At the HSE06 level, perovskite yttrium orthoscandate shows an E_form of -3.70 eV/atom.
At the r²SCAN level, Pt17RhLa27(011) surface [P1, triclinic] shows an E_surf of 0.82 J m⁻².
At the r²SCAN level, hcp yttrium(10-12) surface [P63/mmc, hexagonal] shows a work function φ of 2.82 eV. In the lab, Y (P63/mmc) shows a work function of 3.1 eV (photoelectric measurement).
According to DD-r2SCANH with spin-orbit coupling, Na2AgAlP2 [Ibam] has a theoretical bandgap of 2.18 eV.
According to r²SCAN, Cu4Ni3Hf2 [C2/m, monoclinic] has a bulk modulus B0 of 179 GPa.
According to r²SCAN, Ag2Cr2O7 [P-1] has a density ρ of 4.91 g/cm3, a ΔE vs. competing phases of -19 meV atom⁻¹ and an E_coh of 4.34 eV/atom. In experiments on it, the density is 4.77 g/cm³ (298 K).
At the LDA level, AlIr2Y2 [Immm, orthorhombic] shows a G of 46 GPa and an elastic modulus (E) of 124 GPa.
At the r²SCAN level, D023 hafnium trialuminide [I4/mmm, tetragonal] shows a vF (rms) of 7.30 10⁵ m/s, a ħω_p,a of 5.08 eV, a b-axis plasma frequency of 5.08 eV and an intraband plasma frequency for c-axis polarisation of 3.67 eV.
According to r2SCAN+rVV10, Mo2RuTe4 [P1, triclinic] has a density ρ of 7.53 g/cm3, a ΔE vs. competing phases of 34 meV atom⁻¹ and an E_coh of 4.39 eV/atom.
According to r²SCAN, AgPS [Pnma, orthorhombic] has a shallow-acceptor binding energy (hydrogenic effective-mass model) of 57.4 meV, an acceptor Bohr radius of 11.0 Å and a total (electronic + ionic) dielectric constant ε0 for screening of a point charge of 11.1.
According to r²SCAN, Ti [P6/mmm] has a G of 63 GPa and an elastic modulus (E) of 157 GPa. Measurements on Ti (P6/mmm) find a shear modulus of 60 GPa (polycrystal, resonant ultrasound) and a Young's modulus of 152 GPa (polycrystal, resonant ultrasound).
According to r²SCAN, cubic scandium(III) oxide [Ia-3, cubic] has a G of 87 GPa and an elastic modulus (E) of 225 GPa. Experimentally, it has a shear modulus of 90.52 GPa (sonic resonance) and a Young's modulus of 229 GPa (powder, sonic resonance).
According to HSE06, PdCu8Sr7O16 [C2/m, monoclinic] has an atomic volume of 13.0 A^3/atom.
According to r2SCAN+rVV10, AgCa2SbO6 [P21/m, monoclinic] has an E_form of -2.02 eV/atom.
At the r²SCAN level, Cu4SrAs2 [R-3m, rhombohedral] (species: O2) shows a −ΔE_rxn for O2 uptake of 6.01 eV per molecule and an O2 uptake by weight in the first reaction step of 1.6 %.
At the r²SCAN level, a neutral oxygen vacancy defect (v_O) in BeNa2SiO4 [Pca21, orthorhombic] (oxygen-rich environment) shows a formation energy E_f of 6.40 eV.
According to HSE06, SnTi11La24O60 [Pm, monoclinic] has a theoretical bandgap of 5.14 eV.
According to r²SCAN, BiPt2Sc5 [I4/mcm, tetragonal] has an energy cost of the most favourable interchange of two atoms of different species of 0.91 eV.
According to r²SCAN, Zr3As [P42/n, tetragonal] has an E_form of -0.83 eV/atom.
At the r²SCAN level, Li6Cu8ZnMo12O48 [P1] shows an E_form of -1.86 eV/atom.
According to the study of a defect in DD-RSH-CAM (with r2SCAN+rVV10's lattice and size correction), a germanium-on-silver antisite defect (Ge_Ag) in HgAg2GeTe2Se2 [C2, monoclinic] has a distance of the deepest charge transition level from the closer band edge, calculated with DD-RSH-CAM of 0.25 eV.
At the r2SCAN+U level, CrMn7Ba16O32 [C2/m, monoclinic] shows a G of 46 GPa and an elastic modulus (E) of 121 GPa.
At the r²SCAN level, SrMg8Ga4 [I4/mmm] shows an E_form of -0.18 eV/atom.
According to r²SCAN, tetragonal MgSr2TeO6 has an atomic volume of 12.4 A^3/atom.